## Y8GaP3Se4 (space group R-3m), Te substituting for Se (site 2 of 2), 1 in 8
GGA-PBEsol results
energy of substitution: 1.09 eV

## Zr4AlN3 (space group P63/mmc), S substituting for N (site 1 of 2), 1 in 18
DFT-LDA results
remark: doubtful: it includes the strain energy of another functional's geometry
energy of substitution: 2.51 eV

## Ga3In3S2Te4 (space group Cm, no. 8), nanosheet, 3 layers
HSE06+D3 results
conduction band minimum below the vacuum level: 3.84 eV

## ordered Hf0.5Ti0.5MoN2 (space group C2/m, no. 12), neutral hafnium monovacancy, 32-atom cell, from the pure elements
r²SCAN results
formation enthalpy: 2.56 eV

## Cu8Ge (copper germanide) (space group I4/mmm, no. 139), copper-site palladium (next to 10 Cu and 2 Ge), 1 in 24
GGA-PBEsol results
length of lattice vector a: 7.644 angstrom
unit-cell parameter c: 3.649 angstrom
average distance from the dopant site to its 12 nearest neighbors: 2.593 angstrom
relative variation of the volume per atom: 1.222 %

## intermetallic TiZn6 (space group R-3m, no. 166)
GGA-PBEsol results
lowest zone-center optical phonon frequency (negative if imaginary): 75.23 cm⁻¹

## intermetallic CaMg3 (space group P6_3/mmc, no. 194)
PET-OMAD-S (machine-learned potential) results
formation energy: -0.06 eV/atom

## CaBi2S4 (calcium bismuth sulfide), neutral sulfur monovacancy (6-fold site) in a sheet, 28-atom cell, from the pure elements
DFT-LDA results
remark: doubtful: it includes the strain energy of another functional's geometry
formation enthalpy: 3.06 eV

## intermetallic FeCo4Al5 (space group P4/mmm, no. 123)
GGA-PBEsol results
length of lattice vector a: 2.824 angstrom
unit-cell parameter c: 14.15 angstrom
density ρ: 6.277 g/cm³
mean nearest-neighbour distance: 2.439 angstrom
min. internuclear distance: 2.434 angstrom

## Ga4BP4Sb(11-20) slab (space group R3m, no. 160), 3.8 Å film
r²SCAN results
calculated Eg (direct): 1.621 eV

## TlAlI4 (space group P21/c), neutral Cu interstitial, 24-atom cell, from the pure elements
r²SCAN results
formation enthalpy: 2.21 eV

## ordered Ti0.5Hf0.5S2 (space group C2/m, no. 12)
r2SCAN+D3(BJ) results
volume: 20.6 Å³/atom

## NbZr3Si4C8 (space group Pm, no. 6)
GGA-PBEsol results
DOS near EF (about ±0.4 eV): 0.219 states/eV per atom

## Zr2GaN (zirconium gallium nitride) (space group P6_3/mmc, no. 194), zirconium-site niobium, 1 in 16
GGA-PBEsol results
DOS near EF (about ±0.4 eV): 0.372 states/eV per atom

## HgSbAs (space group P3m1), (11-20) surface, 9.9 Å film
BEEF-vdW results
conduction band minimum below the vacuum level: 4.13 eV

## ferroelectric lithium tantalate, tantalum-site tellurium, 25% Te
rMS-RPBEl results
calculated largest gap near EF: 1.792 eV
calculated energy of the lowest unoccupied state relative to the highest occupied state: 0.025 eV
lab value: undoped LiTaO3 (R3c): optical gap 4.64 eV (single crystal, optical absorption)

## intermetallic Mg2AuAg(110) slab (space group Fm-3m, no. 225), 13.9 Å film
HSEsol results
remark: doubtful: it includes the strain energy of another functional's geometry
specific surface energy: 1.01 J/m2

## intermetallic Y3RhIn2Al3(10-10) slab (space group P-62m, no. 189), 18.5 Å film
HSE results
workfunction: 3.54 eV

## infinite-layer CuSrO2 (space group P4/mmm, no. 123), copper-site aluminum, 12.5% Al
GGA-PBEsol results
DOS near EF (about ±0.4 eV): 0.161 states/eV per atom

## intermetallic CaNiCu4 (space group P-6m2, no. 187), calcium-site magnesium, 25% Mg
GAM results
DOS near EF (about ±0.4 eV): 0.428 states/eV per atom

## ZrNiSi (zirconium nickel silicide) (space group I4/mmm, no. 139)
PBEsol+DMFT results
max. long-lived d moment (PM state): 0.105 μ_B
maximum instantaneous local moment of a d shell: 1.015 μ_B
mass enhancement m*/m: 1.220

## ordered Hf0.4Zr0.6Se2 (space group C2/m, no. 12), nanosheet, 1 layer
HSE06+D3 results
calculated Eg: 1.21 eV

## intermetallic Y3NiZn2Al3(10-10) slab (space group P-62m, no. 189), 12.0 Å film
r²SCAN results
workfunction: 3.02 eV

## Pt5TlP (platinum thallium phosphide) (space group P4/mmm, no. 123), neutral nitrogen in an interstitial position, 28-atom cell, from the pure elements
optPBE-vdW results
remark: doubtful: it includes the strain energy of another functional's geometry
formation enthalpy: 3.08 eV